First-principles data

rVV10 run on InSeH in P1, #1 finished: average volume per atom = 25.0 Å^3/atom
PBEsol run on MgZr3Cu2NiAl2 in Amm2, #38 finished: average volume per atom = 16.5 Å^3/atom
PBEsol run on scandium gallium aluminum arsenide (ScGa4AlAs6) in P3m1, #156 finished: average volume per atom = 23.5 Å^3/atom
r2SCAN run on MgHgO2 in R-3m, +1% uniaxial strain along [1-100] finished: average volume per atom = 13.4 Å^3/atom
PBEsol run on HfGeO4 in Cmmm, at 20 GPa finished: average volume per atom = 10.2 Å^3/atom [measured: HfGeO4 (I41/a) at ambient pressure: volume = 10.34 Å³/atom (diffraction)]
PET-OMat-S (machine-learned potential) run on NbPt2Ag intermetallic in P4/mmm, #123 finished: average volume per atom = 16.8 Å^3/atom
r2SCAN run on ordered InAs0.8Sb0.2 in I-4m2, #119 finished: average volume per atom = 29.8 Å^3/atom
PBEsol run on titanium(III) orthophosphate in Cmcm, #63 finished: average volume per atom = 10.6 Å^3/atom [measured: volume = 11.09 Å³/atom (diffraction)]
r2SCAN run on ordered Cd0.5Mg0.5S0.5Se0.5 in R3m, #160, (0001)-plane biaxial strain: -0.75% finished: average volume per atom = 25.5 Å^3/atom
HSE06 run on Ba3La3AlGa2Si3 in C2, #5 finished: average volume per atom = 30.5 Å^3/atom
PBEsol run on titanium palladium germanide (TiPdGe) in P-62m, #189, -1% uniaxial deformation along [11-20] finished: average volume per atom = 15.2 Å^3/atom [measured: unstrained TiPdGe (P-62m): volume = 15.52 Å³/atom (293 K, diffraction)]
rMS-RPBEl run on LiCa2AsO in P4/mmm, #123 finished: average volume per atom = 18.7 Å^3/atom
LDA run on B4Se4ClF3 in Amm2, #38 finished: average volume per atom = 20.5 Å^3/atom
r2SCAN run on MgBeHg2S4 in I-42m finished: average volume per atom = 21.7 Å^3/atom
PBEsol run on barium aluminum molybdenum oxide (Ba3Al2MoO9) in P-3m1, #164, pressurized to 4 GPa finished: average volume per atom = 11.9 Å^3/atom
optPBE-vdW run on MgScRh intermetallic in I4mm, #107 finished: average volume per atom = 18.7 Å^3/atom
BLYP run on MgAg2SnSSe3 in Cm, #8 finished: average volume per atom = 28.9 Å^3/atom
MACE-MPA-0 (machine-learned potential) run on barium vanadium fluoride (BaVF6) in R-3m, #166 finished: average volume per atom = 15.2 Å^3/atom
r2SCAN0 run on silver copper titanium telluride (Ag2Cu2TiTe4) in I-42m, #121, (001)-plane biaxial strain: -1.5% finished: average volume per atom = 26.4 Å^3/atom
HSEsol run on ScMo5 in C2/m, +0.75% biaxial strain in the (001) plane finished: average volume per atom = 15.9 Å^3/atom
r2SCAN run on scandium bismuth oxide (ScBiO3) in R-3, #148 finished: average volume per atom = 13.8 Å^3/atom [measured: ScBiO3 (C2): volume = 13.73 Å³/atom (diffraction)]
PET-OMAD-S (machine-learned potential) run on BeAlGaTe3Se in P1 finished: average volume per atom = 26.4 Å^3/atom
CHGNet 0.3.0+D3(BJ) (machine-learned potential) run on NaIn3P2Te2 in P-4m2, #115, (001)-plane biaxial strain: -3% finished: average volume per atom = 30.7 Å^3/atom
HSEsol run on aluminium antimonide in P63/mmc, #194, (0001)-plane biaxial strain: -2% finished: average volume per atom = 22.2 Å^3/atom [measured: unstrained AlSb (F-43m): volume = 28.86 Å³/atom (diffraction)]
r2SCAN+D3(BJ) run on La4O in Pm-3m finished: average volume per atom = 27.5 Å^3/atom
r2SCAN-L run on AuIn2 in Fm-3m, +1% biaxial strain in the (110) plane finished: average volume per atom = 24.9 Å^3/atom [measured: unstrained AuIn2 (Fm-3m): volume = 22.91 Å³/atom (diffraction)]
rMS-RPBEl run on barium bismuth oxide (Ba3BiO) in Pm-3m, #221 finished: average volume per atom = 33.1 Å^3/atom
HSE03 run on hafnium indium carbide in R3m, #160 finished: average volume per atom = 17.7 Å^3/atom
r2SCAN run on rock-salt yttrium monoantimonide in Fm-3m, #225 finished: average volume per atom = 29.9 Å^3/atom [measured: volume = 29.28 Å³/atom (diffraction)]
PET-OMAD-S (machine-learned potential) run on CuPt-type In0.5Ga0.5As finished: average volume per atom = 25.5 Å^3/atom
optB88-vdW run on aluminum selenide (Al2Se5) in C2/m, #12, -2% uniaxial deformation along [010] finished: average volume per atom = 25.2 Å^3/atom
LDA run on niobium silicide (Nb2Si) in I4/mcm, #140 finished: average volume per atom = 15.6 Å^3/atom